Calculated properties

Calculations on TaNb2MoS8 in #1 with rVV10 yield a lattice constant a of 3.335 Å, a lattice constant b of 5.786 Å and a lattice constant c of 12.74 Å.

Calculations on ScGe2 in #15 with DFT-r2SCAN yield a lattice constant a of 5.411 Å, a lattice constant b of 5.411 Å and a lattice constant c of 15.31 Å.

With r2SCAN+D3(BJ), we obtain for the Br_{Te} defect in MoSTe in #187 (on 1 of 8 sublattice sites) a lattice constant a of 3.331 Å, a lattice constant c of 13.13 Å, a mean distance from the doped site to its 3 nearest neighbours of 2.577 Å and a change in volume per atom of -1.279 %.

With DFT-r2SCAN, we obtain for Nb substituting for Ag in delafossite AgInO2 in R-3m (1 in 7) a lattice constant a of 3.298 Å, a lattice constant c of 19.11 Å, a mean distance from the doped site to its 2 nearest neighbours of 1.951 Å and a change in volume per atom of 1.641 %.

Calculations on the Ce_{Ac} defect in AcIrH6 in #166 (on 1 of 4 sublattice sites) with DFT-PBEsol yield a lattice constant a of 4.712 Å, a lattice constant c of 11.82 Å, a mean distance from the doped site to its 12 nearest neighbours of 2.535 Å and a change in volume per atom of -2.795 %.

Calculations on the Mg_{Ni} defect in B2 NiAl in #221 (on 1 of 16 sublattice sites) with DFT-r2SCAN yield a lattice constant a of 2.886 Å, a mean distance from the doped site to its 8 nearest neighbours of 2.616 Å and a change in volume per atom of 2.497 %.

When CaF2 (Fm-3m) is measured, a = 5.464 Å (298 K). Calculations on CaF2 in #225 with DFT-PBEsol yield a lattice constant a of 5.426 Å.

Measurements on CaAu2Ge2 (I4/mmm) find a = 4.43, c = 10.23 Å (diffraction). Calculations on CaAu2Ge2 in #139 with DFT-r2SCAN yield a lattice constant a of 4.452 Å and a lattice constant c of 10.32 Å.